First-principles data

With the Hubbard-I limit (on PBEsol, with multiplets scaled to measurement), we obtain for EuSO4 (Pnma) a f ion's valence in the Hubbard-I limit of 2.

Calculations on USbN (P4/nmm) with the Hubbard-I limit (on PBEsol, with multiplets scaled as the lanthanides' are) yield a f ion's valence in the Hubbard-I limit of 4 and an energy to bring an electron from the filled bands into the f shell, in the Hubbard-I limit of 1.4 eV.

With the Hubbard-I limit (on PBEsol, with multiplets scaled to measurement), we obtain for La$_{13}$Sm$_3$Mg$_4$Cu$_4$ (R3m, rhombohedral) a f ion's valence in the Hubbard-I limit of 3.

With the Hubbard-I limit (on PBEsol, with multiplets scaled as the lanthanides' are), we obtain for U$_2$TaC$_3$ (R-3m, rhombohedral) a f ion's valence in the Hubbard-I limit of 4 and an energy to bring an electron from the filled bands into the f shell, in the Hubbard-I limit of 1.2 eV.